First-principles data

crystal  space group  case  measured  functional  calculated energy band gap [eV]
ZrNbW2C2  #6  -  -  HISS  0.0
Be2Zn3Se4Te  #44  -  -  TASK  2.8
ScBiV2O8  #119  -  -  r2SCANh  3.2
OsGaTl  #107  -  -  HSE03  0.0
InAl2P3  #156  -  -  HSE06  2.0
HfV2C2  #166  -  -  AM05  0.0
Pt5Rh  #189  -  -  HSE06  0.0
KAgF2  #194  -  -  HSE06  3.6
AgP2  #14  biaxially strained by +1% in the (100) plane  -  HSE06  1.3
LuCo2Ge2  #139  uniaxially strained by +3% along [001]  -  SCAN  0.0
CdO  Fm-3m  -  optical gap = 2.3 eV (undoped)  HSE06  0.9
LaIr  #12  -  -  mBEEF  0.0
α-AuTi3  #221  -  AuTi3 (A15, Pm-3n): band gap = 0 eV (a metal, no gap)  PBEsol  0.0
FeSi-type PtAl  -  biaxially strained by -0.8% in the (111) plane  unstrained PtAl (cubic chiral B20 (FeSi type), P213): band gap = 0 eV (metallic, no gap)  WC  0.0
theta-MnN  I4/mmm  +2.4% biaxial strain in the (001) plane  -  optPBE-vdW  0.0
Ti4Si2CN  #164  -  -  HISS  0.0